Computed values

According to GGA-PBEsol, Cd2SnZn2Te5 (Imm2) (remark: without LO-TO splitting) has a top zone-centre optical mode of 173 cm-1.
At the r2SCAN meta-GGA level, SrCaSe6 (P-4) (on the lattice of SrCaS6) (remark: without LO-TO splitting) shows a top zone-centre optical mode of 267 cm-1.
According to r2SCAN meta-GGA, PbGe5 (P-4m2) (remark: without LO-TO splitting) has a top zone-centre optical mode of 273 cm-1.
According to PET-OMAD-S (machine-learned potential), millerite (NiS) (remark: without LO-TO splitting) has a top zone-centre optical mode of 385 cm-1. In the lab, it shows a highest zone-centre phonon of 370 cm⁻¹ (Raman).
According to PET-OMAD-S (machine-learned potential), tetragonal Bi2Pd (remark: without LO-TO splitting) has a top zone-centre optical mode of 106 cm-1.
According to PET-OMat-S (machine-learned potential), ThSi2-type YSi2 (I41/amd) (-1.5% biaxial strain in the (110) plane) (remark: without LO-TO splitting) has a top zone-centre optical mode of 412 cm-1.
According to GGA-PBEsol, Mg4ZnS3Se2 (R3m) (remark: without LO-TO splitting) has a top zone-centre optical mode of 393 cm-1.
At the GGA-PBEsol level, Mg2SnSiN4 (I-42m) (at 8 GPa) (remark: without LO-TO splitting) shows a top zone-centre optical mode of 821 cm-1.
At the MACE-MPA-0 (machine-learned potential) level, RhCu2 (P-62m) (remark: without LO-TO splitting) shows a top zone-centre optical mode of 227 cm-1.
According to r2SCAN meta-GGA, Ti4MoWAl6 (C2/m) (+0.8% uniaxial strain along [010]) (remark: without LO-TO splitting) has a top zone-centre optical mode of 364 cm-1.
At the r²SCAN+D3(BJ) level, TlSiS3 (P-31m) (remark: without LO-TO splitting) shows a top zone-centre optical mode of 536 cm-1.
According to r2SCAN meta-GGA, Sc3Hf2AlRh6 (Immm) (remark: without LO-TO splitting) has a top zone-centre optical mode of 287 cm-1.
At the optB88-vdW level, 3R-NbSe2 (-1.5% uniaxial strain along [11-20]) (remark: without LO-TO splitting) shows a top zone-centre optical mode of 274 cm-1.
According to PET-OMAD-S (machine-learned potential), Ge2Sn2S3Se (R3m) (remark: without LO-TO splitting) has a top zone-centre optical mode of 241 cm-1.
According to GGA-PBEsol, MgHfRh4Zn2 (P4/mmm) (remark: without LO-TO splitting) has a top zone-centre optical mode of 323 cm-1.
According to r2SCAN meta-GGA, CaLaLuZn (I4/mmm) (remark: without LO-TO splitting) has a top zone-centre optical mode of 180 cm-1.
At the GGA-PBEsol level, VPd2Au (P4/mmm) (remark: without LO-TO splitting) shows a top zone-centre optical mode of 280 cm-1.
According to rVV10, TiClI3 (P63mc) (at 3 GPa) (remark: without LO-TO splitting) has a top zone-centre optical mode of 442 cm-1.
According to SevenNet-l3i5 (machine-learned potential), Ag2HgPbTe4 (I-42m) (remark: without LO-TO splitting) has a top zone-centre optical mode of 130 cm-1.
At the r2SCAN meta-GGA level, CsGeSbI6 (P312) (at 3 GPa) (remark: without LO-TO splitting) shows a top zone-centre optical mode of 173 cm-1.
According to SevenNet-l3i5 (machine-learned potential), CoNiAgIr (Pmm2) (-1% uniaxial strain along [010]) (remark: without LO-TO splitting) has a top zone-centre optical mode of 268 cm-1.
According to GGA-PBEsol, Li2AgBiI6 (R3) (remark: without LO-TO splitting) has a top zone-centre optical mode of 220 cm-1.
According to r²SCAN+D3(BJ), C2Br4S2 (P21/c) (on the lattice of C2Cl4S2) (remark: without LO-TO splitting) has a top zone-centre optical mode of 814 cm-1.
According to rVV10, SnGeBi2Te5 (R3m) (+2.4% uniaxial strain along [1-100], other dimensions held) (remark: without LO-TO splitting) has a top zone-centre optical mode of 156 cm-1.